Calculated properties

TaNbTe₂Se₂, 2D form / DFT-PBE / formation energy: -0.61 eV per atom
Mg3SeTe2 (space group P-3m1) / MACE-MPA-0 (machine-learned potential) (remark: without LO-TO splitting) / highest zone-center phonon: 267 cm⁻¹
Hf5CN4 (space group R-3m) / DFT-PBEsol / formation energy: -1.81 eV per atom
tetragonal CuAgAl₂Se₄ (space group I4̄) / MACE-MPA-0+D3(BJ) (machine-learned potential) / volume: 22.8 Å³ per atom
rhombohedral AgCuNiSn (space group R3m) / DFT-r2SCAN / density of states within about 0.2 eV of the Fermi level: 0.400 states/eV per atom
orthorhombic Ga₃PAsSb (space group Imm2) / DFT-PBEsol / computed smallest direct gap: 0.464 eV
AgSbNCl (space group R3m) / rev-vdW-DF2 / density: 6.224 g/cm³ / mean distance to the nearest neighbour: 2.458 Å / lattice constant a: 3.479 Å / lattice constant c: 21.31 Å / mean distance from the Sb site to its 3 nearest neighbours: 2.249 Å
monoclinic ordered Hf₀.₅Zr₀.₅S₂ (space group P2₁/m) / DFT-HSE06 / computed band gap: 1.71 eV
SiO2 (space group I41/amd), at 8 GPa / HSE06@PBE / computed smallest direct gap: 9.439 eV; vs lab value: SiO2 (P42/mnm) at ambient pressure: optical gap = 8.75 eV (single crystal, 290 K, optical absorption threshold)
tetragonal Li₅InN₂Te (space group P4/mmm) / DFT (LDA) / computed band gap: 0.52 eV
hcp iron / DFT-PBEsol / density of states within about 0.2 eV of the Fermi level: 1.198 states/eV per atom / mean Fermi velocity: 3.700 10⁵ m/s / shear modulus (Hill average): 202.0 GPa / Young's modulus (Hill average): 502.2 GPa / elastic constant C11: 599.6 GPa / elastic constant C12: 197.2 GPa; vs lab value: Fe (Im-3m): shear modulus = 82 GPa (polycrystal, electrolytic); Fe (phase not stated): Young's modulus = 205 GPa (polycrystal, average)
L10 FeNi (space group P4/mmm) / DFT-PBEsol / density of states within about 0.2 eV of the Fermi level: 0.636 states/eV per atom / mean Fermi velocity: 4.525 10⁵ m/s / spin polarisation near the Fermi level: -30.30 % / largest spin moment on one atom: 2.517 μB; vs lab value: Fe0.5Ni0.5 (alloy, Fm-3m): ordered moment = 2.54 μB (single crystal, for Fe, 300 K, disordered, neutron scattering)
Mo₃S₄Se₂, 2D form / DFT-r2SCAN / computed band gap: 1.82 eV
rhombohedral Y₂ScAlN₄ (space group R3m), ordered, space group R3m, 10% unlike pairs / rev-vdW-DF2 (remark: doubtful: it includes the strain energy of another functional's geometry) / formation energy: -1.68 eV per atom
WMoTe4, sheet / Stillinger-Weber (force field) / lowest optical phonon at the zone centre (negative if imaginary): 87.85 cm⁻¹
TaCrN2 (space group P3m1) / DFT-PBE / magnetic moment: 0.34 μB per atom
WTe₂ (tungsten ditelluride), 2D form / DFT-PBE / mean in-plane Young's modulus of the sheet: 85.40 N/m
CdCl2-type cobalt chloride, +1.6% [112̄0] uniaxial strain / DFT-HSE06 / magnetic moment: 1.00 μB per atom
hexagonal MoC (molybdenum monocarbide) (space group P6₃/mmc) / r2SCAN+rVV10 / density of states within about 0.2 eV of the Fermi level: 0.361 states/eV per atom / mean Fermi velocity: 3.676 10⁵ m/s
trigonal GaBN₂ (space group P3m1) / PET-OMAD-S (machine-learned potential) / lowest optical phonon at the zone centre (negative if imaginary): 253.3 cm⁻¹
rhombohedral Si₃C (space group R3m) / GFN1-xTB (tight binding) (remark: doubtful: it relaxed to a cell whose proportions differ from the given one's by over 8%) / volume: 16.3 Å³ per atom
Ag4WO4 (space group I4/mmm) / DFT-r2SCAN (remark: doubtful: it includes the strain energy of another functional's geometry) / formation energy: -0.76 eV per atom
Rb2SnBrClI4 (space group I4mm), on the lattice of Cs2SnBrClI4 / DFT-PBEsol (remark: doubtful: the gap is so narrow that the bands may be inverted) / hole mass (harmonic mean over directions): 0.744 m_e
tetragonal Hf₃Nb₃CN₅ (space group P4mm) / DFT-PBEsol / formation energy: -1.45 eV per atom
Sc2GaBN4 (space group Imm2) / DFT-r2SCAN / density of states within about 0.4 eV of the Fermi level: 0.102 states/eV per atom
rhombohedral GeGa₂Te₄ (space group R3̄m), P = 3 GPa / r2SCAN+D3(BJ) / volume: 25.1 Å³ per atom
monoclinic TiTa₂W₃ (space group P2/m), (100) in-plane biaxial strain of +2.4% / DFT-PBE / computed band gap: 0.00 eV
Zn2SnGeO6 (space group R3) / MACE-MPA-0 (machine-learned potential) / bulk modulus: 184 GPa
Zr5NbN6 (space group P-3m1), on the lattice of Ti5NbN6 / DFT-r2SCAN / mean distance to the nearest neighbour: 2.130 Å / mean distance from the Zr site to its 6 nearest neighbours: 2.142 Å
monoclinic ordered WS₁.₅Se₀.₅ (space group Cm), (100) in-plane biaxial strain of +2% / LDA (VWN) (remark: doubtful: it includes the strain energy of another functional's geometry) / energy relative to the unstrained cell: 22.68 meV/atom
ScLuO3 (space group P-3m1) / DFT-PBE / volume: 12.0 Å³ per atom
trigonal ordered Sn₀.₅Si₀.₅C (space group P3m1) / DFT-PBEsol / lowest optical phonon at the zone centre (negative if imaginary): 82.69 cm⁻¹ / mean electronic relative permittivity: 8.375